First-principles data

B1 PbTe (under biaxial strain of -1.5% in the (110) plane) was studied in PBE (remark: without LO-TO splitting), where its highest phonon wavenumber at q = 0 (without LO–TO splitting) equals 48 cm⁻¹. As measured, unstrained PbTe (rocksalt, Fm-3m) has a highest zone-centre phonon of 25.81 cm⁻¹ (single crystal, 100 K, inelastic neutron scattering).
Within PBEsol, rhombohedral SrAl₂ZrO₆ [R32] (at 16 GPa) is found to have a volume of 9.5 A^3/atom.
Within PBE0@PBE, rhombohedral LiBiO₃ [R3̄c] is found to have a calculated E_gap of 2.15 eV. Experimentally, LiBiO3 (Pccn) has a band gap of 1.63 eV.
Within PBEsol, tetragonal ZnSiAs₂ [P4/mmm] is found to have a ρ_calc of 6.007 g/cm³, an avg. NN distance rNN of 2.810 Å, an a-axis length of 3.415 Å, a length of lattice vector c of 5.767 Å and an average As-site bond length (14 nearest neighbors) of 2.995 Å. Experiment gives ZnSiAs2 (chalcopyrite, I-42d) a density of 4.7 g/cm³.
monoclinic ordered CoAuIn₁.₅Al₁.₅ [Pm] (under biaxial strain of -2.4% in the (001) plane) was studied in LDA (remark: doubtful), where its density of states within about 0.2 eV of the Fermi energy equals 0.349 states/eV per atom.
Within MACE-MPA-0 (machine-learned potential), rhombohedral ordered CuSn₀.₅Ge₀.₅O₃ [R3] is found to have a ΔHf of -1.23 eV/atom.
hexagonal Mn₂CO [P6̄m2] was studied in SevenNet-0 (machine-learned potential), where its volume equals 10.4 A^3/atom.
Within PET-OMat-S+D3(BJ) (machine-learned potential), ZrTi3N4Cl4 [Cmm2] is found to have a volume of 17.2 A^3/atom.
Within GW (G₀W₀@PBE), rock-salt CaS [Fm-3m] (+6.75% shear strain between [110] and [001]) is found to have a calculated minimum direct band gap of 4.858 eV. Experimentally, unstrained CaS (NaCl structure, Fm-3m) has a smallest direct gap of 5.34 eV (2 K, at X).
monoclinic MoNb₂N₃ [C2/m] was studied in SevenNet-l3i5 (machine-learned potential) (remark: doubtful: it relaxed to a cell whose proportions differ from the given one's by over 8%; without LO-TO splitting), where its highest phonon wavenumber at q = 0 (without LO–TO splitting) equals 581 cm⁻¹.
Within r2SCAN, CaOsO2Se [P4/mmm] (at 9 GPa) (remark: doubtful) is found to have a density of states within about 0.2 eV of the Fermi energy of 0.424 states/eV per atom.
Within AM05, orthorhombic FeNi₃B₂ [Fmm2] (remark: not the ground state) is found to have a net spin moment of 0.30 μB per atom.
Within PBEsol, BaAl2HfO6 [R32] is found to have a volume of 10.8 A^3/atom.
Within PBE, TiSiO4 [C2] (+1.5% biaxial strain in the (100) plane) is found to have a maximum distance from Ti to its first-shell neighbors of 1.828 Å.
Within r2SCAN+D3(BJ), rhombohedral Bi₃SbTe₆ [R3m] is found to have an a-axis length of 4.366 Å, a length of lattice vector c of 62.47 Å, a ρ_calc of 7.313 g/cm³ and an avg. NN distance rNN of 3.079 Å.
rhombohedral ordered Cd₀.₅Zn₀.₅S [R3m] was studied in PBE, where its volume equals 23.0 A^3/atom.
rhombohedral ordered InTe₀.₅Se₀.₅ [R3m] was studied in PBE+D3(BJ), where its a-axis length equals 4.190 Å, its length of lattice vector c equals 25.44 Å, its ρ_calc equals 5.618 g/cm³ and its avg. NN distance rNN equals 2.755 Å.
GeC2O6 [C222] was studied in PBEsol, where its volume equals 10.5 A^3/atom.
Within PET-MAD-S 1.6 (machine-learned potential), TiVSi2 [Cmmm] (at 4 GPa) is found to have a volume of 13.2 A^3/atom.
Within PBE, monoclinic InAl₅ [P2/m] (+1.2% uniaxial deformation along [001]) (remark: doubtful) is found to have a density of states within about 0.2 eV of the Fermi energy of 0.367 states/eV per atom and an E(ε) − E(0) of 1.030 meV per atom.
Within SevenNet-l3i5 (machine-learned potential), tetragonal Co₃Pt₂Ni₃ [P4̄m2] (+1.6% biaxial (001) strain at constant perpendicular cell length) is found to have an E(ε) − E(0) of 9.126 meV per atom and a ⟨σ∥⟩ (tension positive) of 7.167 GPa.
Ag was studied in PBE, where its volume equals 17.8 A^3/atom. Experimentally, it has a volume of 17.05 Å³/atom (293 K, diffraction).
Within PET-OMat-S (machine-learned potential), rhombohedral AgNiAsCl [R3m] is found to have a ΔHf of -0.22 eV/atom.
β-tridymite SiO₂ [P6₃/mmc] (-3% biaxial (112̄0) strain at constant perpendicular cell length) was studied in PBE+D3(BJ), where its E(ε) − E(0) equals 32.17 meV per atom and its ⟨σ∥⟩ (tension positive) equals -10.48 GPa.